Calculations on As incorporated on the Se sublattice in tetragonal ordered Hg₀.₅Zn₀.₅Se in P4̄m2, tetragonal (on 1 of 16 sublattice sites) with HSE06 yield a calculated largest gap near EF of 0.687 eV and a calculated ε(lowest unoccupied) − ε(highest occupied) of 0.000 eV.

Calculations on Ga substituting for In in NaMg2InSe4 in I-42m (1 in 5) with HSE06 yield a calculated largest gap near EF of 3.007 eV and a calculated ε(lowest unoccupied) − ε(highest occupied) of 3.007 eV.

Calculations on As incorporated on the S sublattice in tetragonal MgAg₂SnS₄ in P4̄2m, tetragonal (on 1 of 16 sublattice sites) with HISS yield a calculated largest gap near EF of 1.421 eV, a calculated ε(lowest unoccupied) − ε(highest occupied) of 1.421 eV, a total magnetization of the cell of 1 Bohr magnetons and a highest spin magnetic moment among all atomic sites of 0.392 Bohr magnetons.

With HSE03, we obtain for Ag incorporated on the Mg sublattice (site 4 of 4) in tetragonal ordered Mg₀.₈₇₅Zn₀.₁₂₅O in P4/mmm, tetragonal (on 1 of 28 sublattice sites) a calculated largest gap near EF of 2.518 eV, a calculated ε(lowest unoccupied) − ε(highest occupied) of 1.476 eV, a total magnetization of the cell of 1 Bohr magnetons and a highest spin magnetic moment among all atomic sites of 0.463 Bohr magnetons.

With r2SCAN0, we obtain for ErAgW2O8 in C2/m (remark: doubtful) a calculated largest gap near EF of 5.430 eV.

Calculations on Ca substituting for Na in NaH3PNO3 in P63 (1 in 6) with r²SCAN yield a calculated largest gap near EF of 5.602 eV and a calculated ε(lowest unoccupied) − ε(highest occupied) of 0.000 eV.

With HSE06, we obtain for monoclinic As₂Te₃ a calculated largest gap near EF of 0.828 eV and a calculated ε(lowest unoccupied) − ε(highest occupied) of 0.828 eV. When As2Te3 (C2/m) is measured, the band gap is 0.46 eV (alpha, monoclinic).

With HSE06, we obtain for a neutral Bi antisite on the P site in trigonal CaMg₂PBi in P3m1, trigonal (cell size N_atoms = 45) a calculated largest gap near EF of 1.219 eV and a calculated ε(lowest unoccupied) − ε(highest occupied) of 1.219 eV.